| Crystal | Space group | System | Theory | Remark | Atomic volume [Å^3/atom] | observed |
|---|---|---|---|---|---|---|
| Pt4AlGa3Ge4 | P-43m | -2% uniaxial strain along [001] | r²SCAN | - | 17.6 | - |
| T′-phase La$_2$CuO$_4$ | - | - | BEEF-vdW | - | 14.8 | La2CuO4 (Cmce): volume = 13.58 Å³/atom (diffraction) |
| Mg5ZnS2Se2Te2 | P1 | - | PBEsol | - | 26.2 | - |
| In$_2$Te | Cmcm, no. 63 | - | PET-OMat-S (machine-learned potential) | - | 32.2 | - |
| Nb$_2$VW | Fm$\bar{3}$m, no. 225 | - | r²SCAN+D3(BJ) | - | 16.1 | - |
| MgTi2C | R-3m | - | HSEsol | - | 14.8 | - |
| CaZnSiTe$_4$ | I$\bar{4}$, no. 82 | - | r²SCAN | - | 34.6 | - |
| Mg2Si | Fm-3m | +1% biaxial strain in the (001) plane | r²SCAN | - | 21.5 | unstrained Mg2Si (Fm-3m): volume = 21.22 Å³/atom (diffraction) |
| MoNi$_4$ | I4/m, no. 87 | - | r²SCAN | - | 11.3 | volume = 11.66 Å³/atom (diffraction) |
| MgZnGa | F$\bar{4}$3m, no. 216 | - | PET-OMAD-S (machine-learned potential) | - | 18.7 | - |
| Si$_5$CGe$_4$ | R3m, no. 160 | -1% [0001] uniaxial strain | PBEsol | - | 18.9 | - |
| WRuAl | P3$_1$12, no. 151 | - | HISS+SOC | - | 14.3 | - |
| LaAlGe | I41md | - | r²SCAN+rVV10 | - | 23.3 | volume = 23.23 Å³/atom (diffraction) |
| InGa6P7 | R3m | -2% biaxial strain in the (0001) plane | GFN1-xTB (tight binding) | - | 22.2 | - |
| ordered Zr$_{0.5}$Ti$_{0.5}$Si | Amm2, no. 38 | - | SevenNet-l3i5 (machine-learned potential) | - | 16.5 | - |
| SrLa2InN | P4/mmm | - | PBEsol | - | 26.6 | - |
| ordered Hg$_{0.5}$Zn$_{0.5}$Se$_{0.25}$Te$_{0.75}$ | P$\bar{4}$m2, no. 115 | - | PBE0 | - | 30.4 | - |
| KB$_2$SbO$_6$ | R$\bar{3}$, no. 148 | - | r²SCAN | - | 12.6 | KB2SbO6 (Cc): volume = 12.15 Å³/atom (293 K, diffraction) |
| ordered BaS$_{0.25}$Se$_{0.75}$ | R$\bar{3}$m, no. 166 | - | r²SCAN+D4 | - | 35.5 | - |
| CdRuNiPb | F-43m | - | SevenNet-0 (machine-learned potential) | - | 17.1 | - |
| TaV$_5$ | C2/m, no. 12 | - | PBEsol | - | 13.8 | - |
| ordered K$_{0.5}$Rb$_{0.5}$MgBi | P4mm, no. 99 | - | PBEsol | - | 34.1 | - |
| LaZrC | Pmmn, no. 59 | - | SG4 | - | 21.5 | - |
| Mg$_3$PI$_3$ | Pm, no. 6 | - | r²SCAN | - | 34.7 | - |
| ordered Mg$_{0.75}$Hg$_{0.25}$Se | R$\bar{3}$m, no. 166 | - | r²SCAN | - | 21.4 | - |
| TaCo | Pm$\bar{3}$m, no. 221 | - | HSEsol | not the ground state | 14.3 | - |
| BAs | Fm-3m | - | PBEsol | - | 12.0 | BAs (F-43m): volume = 13.63 Å³/atom (diffraction) |
| delafossite CuAlO$_2$ | R$\bar{3}$m, no. 166 | - | PBEsol | doubtful: it relaxed to a cell whose proportions differ from the given one's by over 8% | 9.9 | volume = 10.04 Å³/atom (diffraction) |
| GeSi7 | Amm2 | - | GFN1-xTB (tight binding) | - | 22.3 | - |
| CdSiN$_2$ | I$\bar{4}$2d, no. 122 | under an applied pressure of 5 GPa | BEEF-vdW | - | 11.8 | - |
| Ca2MgSe3 | Cc | - | r²SCAN | - | 32.0 | - |
| Rh$_5$Ru | P4/mmm, no. 123 | - | PET-OMAD-S (machine-learned potential) | - | 13.5 | - |